First-principles data

Ru5Ni2Si4 (P3m1, #156), on the lattice of Ru5Ni2Ge4
functional: r2SCAN meta-GGA
magnetic moment: 0.14 μB/atom

LiNbO3-type ZnTiO3 (R3c, #161), +1.5% shear strain between [0001] and [1-100]
functional: r2SCAN meta-GGA
strain-induced change in total energy: 0.473 meV per atom
shear stress σ_s: 1.062 GPa

Ir8Ni (I4/mmm, #139), +0.75% uniaxial strain along [100]
functional: r2SCAN+rVV10
DOS within ~0.2 eV of E_F: 1.048 states/eV per atom

BaMg2P2O8 (P-3, #147), -3% biaxial strain in the (0001) plane, other dimensions held
functional: HSE06+BSE
binding energy E_b of the lowest-energy direct exciton: 1.170 eV
lowest dipole-allowed exciton energy: 5.755 eV
refractive index n at 589 nm with electron-hole interaction: 1.642

Ni2Pd8Ga (C2/m, #12), spins ferromagnetic
functional: r2SCAN meta-GGA
DOS within ~0.4 eV of E_F: 0.795 states/eV per atom
spin polarization ratio near the Fermi energy: -39.57 %
largest local magnetic moment (spin contribution): 1.152 μB

RuPd3Pt2Si3 (Amm2, #38)
functional: DFT (PBEsol)
bulk modulus B_0: 217 GPa

V15Nb (Cmmm, #65)
functional: PET-OMat-S (machine-learned potential)
heat of formation: 0.02 eV per atom

powellite (CaMoO4), +1% biaxial strain in the (001) plane
functional: DFT (PBEsol)
remark: without LO-TO splitting
highest Γ-point phonon frequency: 870 cm^-1
lab value: unstrained CaMoO4 (I41/a): highest zone-centre phonon = 877 cm⁻¹ (Raman spectroscopy)

Rb2LiBiF6 (Fm-3m, #225)
functional: rVV10
calculated minimum direct band gap: 5.186 eV

CuAl4MnSe8 (R3m, #160)
functional: DFT (PBEsol)
DOS within ~0.4 eV of E_F: 0.250 states/eV per atom
spin polarization ratio near the Fermi energy: 8.08 %
largest local magnetic moment (spin contribution): 3.616 μB

KTaO3 (Fd-3m, #227)
functional: MACE-MPA-0 (machine-learned potential)
V/N: 15.2 Å³ per atom
lab value: KTaO3 (Pm-3m): volume = 12.69 Å³/atom (298 K, diffraction)

Cs2Rb2Au2PAs (Pm, #6)
functional: PET-OMat-S (machine-learned potential)
bulk modulus B_0: 14 GPa

NbVRh6 (P-6m2, #187)
functional: r2SCAN meta-GGA
DOS within ~0.2 eV of E_F: 0.625 states/eV per atom
G_VRH: 137.6 GPa
Hill-averaged Young's modulus: 353.6 GPa
c11: 471.9 GPa
c12: 172.8 GPa
c13: 165.2 GPa

Cu2ZnGeTe4 (I-4), +1.5% uniaxial strain along [001]
functional: HSE06 hybrid DFT
calculated VBM–CBM gap: 0.54 eV

MgRh4Ga3 (Cmmm, #65)
functional: PET-OMAD-S (machine-learned potential)
remark: without LO-TO splitting
highest Γ-point phonon frequency: 327 cm^-1

Sb4SSeTe4 (Cm, #8)
functional: HSE06+D3(BJ)
calculated VBM–CBM gap: 0.69 eV

Ga8TeSe4S3 (P3m1, #156)
functional: r2SCAN+D3(BJ)
m_h* (harmonic average over directions): 0.273 m_0

Hf3Te2Se (C2/m, #12)
functional: r2SCAN+D3(BJ)
heat of formation: -0.93 eV per atom

Ba2Ca2SbBiSe (I4mm, #107)
functional: LAK
calculated minimum direct band gap: 0.743 eV

PtSn4 (P3121, #152)
functional: PET-OMat-S (machine-learned potential)
bulk modulus B_0: 60 GPa

Pt4NiAl2Ru3 (Amm2, #38)
functional: r2SCAN meta-GGA
DOS within ~0.2 eV of E_F: 0.969 states/eV per atom

CrSn (P213)
functional: DFT (PBEsol)
remark: not the ground state
DOS within ~0.2 eV of E_F: 1.041 states/eV per atom
spin polarization ratio near the Fermi energy: 7.22 %
largest local magnetic moment (spin contribution): 1.745 μB

ScAuIn5 (P4/mmm), -2% uniaxial strain along [001]
functional: r2SCAN meta-GGA
⟨ε_⊥⟩: 0.739 %

L21 ZrCo2Al
functional: DFT (PBEsol)
V/N: 13.5 Å³ per atom

C5H4N2O3Se2 (P-1)
functional: DFT-LDA
effective mass of electrons: 2.54 m_0

K2BiSbO4 (C2, #5)
functional: r2SCAN meta-GGA
static ε_r: 11.4

CaAuF5 (P-1, #2)
functional: rVV10
remark: doubtful: it includes the strain energy of another functional's geometry
heat of formation: -2.36 eV per atom

HgZnSSe (Cm)
functional: DFT (PBEsol)
V/N: 23.8 Å³ per atom

Ho2CN2O2 (P-3m1, #164), at 10 GPa
functional: HSE06 hybrid DFT
remark: doubtful: the cells may be in different spin or electronic states, so their differences needn't come from the stated change
m_h* (harmonic average over directions): 2.517 m_0
largest local magnetic moment (spin contribution): 3.938 μB

Fe6GaGe2 (P-62m)
functional: MACE-MPA-0 (machine-learned potential)
G_VRH: 36.85 GPa
Hill-averaged Young's modulus: 102.4 GPa
c11: 193.4 GPa
c12: 139.8 GPa
c13: 129.3 GPa
c33: 197.5 GPa

TaWSSe3 (P-3m1, #164), at 6 GPa
functional: r2SCAN+D3(BJ)
V/N: 18.8 Å³ per atom

CaScAg2Ge2 (P-3m1, #164)
functional: DFT-LDA
remark: doubtful: it includes the strain energy of another functional's geometry
heat of formation: -0.54 eV per atom